DFT results

In4SbAs3 in P-43m
functional: DFT (PBE)
remark: doubtful
Vickers hardness H_V from an empirical formula: 2.671 GPa
isotropic aggregate V_P: 3.596 km/s
isotropic aggregate V_S: 1.827 km/s
θ_D from elastic constants: 192.9 K

BaFe2P3 in P-1
functional: DFT (PBE)
formation energy: -0.42 eV/atom

Pt4GeSi3 in Pm
functional: WC
DOS within ~0.2 eV of E_F: 0.230 states/eV per atom

hexagonal diamond silicon, -0.5% uniaxial strain along [1-100]
functional: DFT (PBEsol)
remark: without LO-TO splitting
highest Γ-point phonon frequency: 505 cm-1
lab value: unstrained Si (4-layer polytype, P63/mmc): highest zone-centre phonon = 516 cm⁻¹ (powder, Raman at room temperature)

Mg6TeS2Se3 in C2
functional: DFT (PBEsol)
calculated lowest direct bandgap: 2.311 eV

Ru2B3C in Pmn21
functional: PET-OMat-S (machine-learned potential)
remark: without LO-TO splitting
highest Γ-point phonon frequency: 881 cm-1

Ba2LaAu3O6 in P4/mmm
functional: DFT (PBEsol)
V/N: 17.6 Å³/atom

Ni3Zn3GaSb in Amm2, +2.4% biaxial strain in the (001) plane
functional: LAK
DOS within ~0.2 eV of E_F: 0.372 states/eV per atom

Hf2PdH2 in I4/mmm
functional: DFT (PBE)
a-axis length: 3.206 Å
c: 12.27 Å
D_calc: 12.26 g/cm³
mean nearest-neighbour distance: 2.234 Å
minimum first-shell distance around Hf: 2.078 Å
distance from hafnium to the furthest atom in its first coordination sphere: 2.078 Å

zincblende boron phosphide, -3% uniaxial strain along [110]
functional: GFN1-xTB (tight binding)
frequency of the lowest Γ-point optical mode (negative values denote imaginary frequencies): 786.5 cm-1

Co4Cu in Cm, -1% uniaxial strain along [100]
functional: MEAM (force field)
V/N: 11.3 Å³/atom

cesium tetraiodomercurate in P21
functional: DFT (PBEsol)
calculated E_gap: 1.95 eV